Computed values

Compound  Symmetry  Case  Functional  Remark  Result  experimental value
Ge9Si  R3m  -  DFT-LDA  -  a-axis lattice constant 3.960 Å; lattice constant c 48.35 Å  -
Sc3GaBAlN6  Cm  -  B3LYP  -  calculated energy gap 3.60 eV  -
γ-gallium selenide  -  -  DFT-LDA  -  hole effective mass mh* harmonically averaged over directions 0.210 mₑ  GaSe (phase not stated): hole mass 0.5 m_e (density-of-states, approximate value, p-type, Hall constant)
C  -  N substituting for C in a sheet, 5.56% N  HSEsol  doubtful  total magnetic moment per cell 0.000 Bohr magnetons; maximum atom-resolved spin moment 0.000 Bohr magnetons  -
SnGeSi6O16  C2  neutral O vacancy defect (Vac_O) (site 2 of 8), 24-atom simulation cell  r²SCAN  -  mean radial shift ⟨Δr⟩ of the defect's first neighbours (negative if inward) -0.346 Å; maximum host-atom displacement Δr_max 0.981 Å  -
Th (thorium)  Fm-3m  (110) surface, 8.8 Å slab  GGA-PBEsol  -  N(E) within ~0.2 eV of EF 1.538 states/eV per atom  -
Pb4SeS3  Pm-3m  neutral Se vacancy defect (Vac_Se), 32-atom simulation cell  GGA-PBEsol  -  mean radial shift ⟨Δr⟩ of the defect's first neighbours (negative if inward) -0.114 Å; maximum host-atom displacement Δr_max 0.114 Å  -
Hf4NbC3N2  Imm2  -  GGA-PBEsol  -  calculated energy gap 0.00 eV  -
ZnAl2SnO6  P-3m1  In-for-Al substitution (In_Al), 1 of 8 replaced  GGA-PBEsol  doubtful  lattice constant c 13.43 Å  -
Sc2InGaO6  R3  -  GGA-PBE  doubtful  hole effective mass mh* harmonically averaged over directions 1.536 mₑ  -
WCoCuAl(110) surface  P4mm  7.9 Å slab  r2SCAN+rVV10  -  calculated energy gap 0.00 eV  -
Ni2Cu3  C2/m  -  DFT-LDA  -  N(E) within ~0.2 eV of EF 0.806 states/eV per atom  -
Na4TeSeO6  P3  -  MACE-MPA-0+D3(BJ) (machine-learned potential)  -  highest Γ-point phonon frequency of the simulation cell 766.5 cm⁻¹  -
Ti2SiGe  Pmmm  Al-for-Ge substitution (Al_Ge), at a (100) biaxial strain of -1.2% (ordered structure's axes), site fraction 1/8  DFT-LDA  -  N(E) within ~0.4 eV of EF 0.676 states/eV per atom  -
HfTiZr2O8  Fmm2  H-for-O substitution (H_O) (4-fold site), 1 of 16 replaced  r²SCAN  -  total magnetic moment per cell 1 Bohr magnetons  -
ScSbSeTe2  R3m  two-dimensional structure, 1L  vdW-DF-C09  doubtful  conduction band minimum below the vacuum level 3.38 eV  -
Si3SnGe2  Cm  -  r²SCAN  -  hole effective mass mh* harmonically averaged over directions 0.144 mₑ  -
BaZn2P2(100) surface  I4/mmm  4.0 Å slab  AM05  -  ionization energy 3.31 eV  BaZn2P2 (I4/mmm): ionisation energy 4.9 eV (powder, photoelectron yield spectroscopy)
SnSiO4(100) surface  Pmn21  5.9 Å slab  GGA-PBEsol  -  conduction band minimum below the vacuum level 6.15 eV  -
CoAl (cobalt aluminide)  R-3m  neutral Al-on-Co antisite defect (Al_Co), 32-atom simulation cell  GGA-PBEsol  -  N(E) within ~0.4 eV of EF 0.844 states/eV per atom; degree of spin polarisation around EF -25.14 %; maximum atom-resolved spin moment 0.699 Bohr magnetons  -
WMoSi4(110) surface  P4/mmm  9.0 Å slab  optB88-vdW  doubtful: it includes the strain energy of another functional's geometry  surface formation energy 2.31 J/m²  -
Sn2Ge3Si3  P3m1  neutral Si-on-Ge antisite defect (Si_Ge) (next to 4 Sn), 32-atom host supercell, chemical potentials taken from the elemental phases  MACE-MPA-0 (machine-learned potential)  -  defect formation enthalpy ΔHf 0.20 eV  -
FeCo2(0001) surface  P-3m1  12.3 Å slab  GGA-PBE  -  work function φ 5.00 eV  -
AlB2-type TaB2  P6/mmm  neutral O interstitial, 24-atom cell, B-rich  optB88-vdW  doubtful: it includes the strain energy of another functional's geometry  defect formation enthalpy ΔHf 2.03 eV  -
InGaSbAs(11-20) surface  R3m  4.4 Å slab  PBE+D3(BJ)  doubtful: it includes the strain energy of another functional's geometry  surface formation energy 0.44 J/m²  -
Y3Al2(100) surface  P42/mnm  8.2 Å slab  GGA-PBE  -  work function φ 3.25 eV  -
WC-type tantalum nitride(11-20) surface  -  5.9 Å slab  GGA-PBE  -  N(E) within ~0.2 eV of EF 0.552 states/eV per atom  -
CdSnP2 (cadmium tin phosphide)  R3m  (11-20) surface, 8.5 Å slab  GGA-PBE  -  surface formation energy 0.45 J/m²  -
Si3C2Ge(100) surface  I-4m2  4.9 Å slab  GGA-PBEsol  -  work function φ 5.01 eV  -
Al (aluminum)  -  -  GGA-PBEsol  -  N(E) within ~0.4 eV of EF 0.409 states/eV per atom; modulus of rigidity (Hill average) 29.47 GPa; Young's modulus (Voigt–Reuss–Hill average) 78.92 GPa; elastic tensor component C11 112.5 GPa; elastic tensor component C12 66.12 GPa; elastic tensor component C44 34.59 GPa  shear modulus 25.5 GPa (fcc), Young's modulus 70 GPa (thin rod), C11 107 GPa (fcc, single crystal), C12 62 GPa (fcc), C44 28.5 GPa (single crystal, 293 K, ultrasonic)
Ta3Ti(110) surface  Fm-3m  9.3 Å slab  GGA-PBE  -  surface formation energy 2.17 J/m²  -
MnVInB2  C2/m  -  GGA-PBEsol  -  N(E) within ~0.4 eV of EF 0.683 states/eV per atom; degree of spin polarisation around EF 3.75 %; maximum atom-resolved spin moment 0.213 Bohr magnetons; energy of mixing ΔE_mix (reference states: Mn2InB2 and V2InB2, both in space group Cmmm) 14.35 meV/atom  -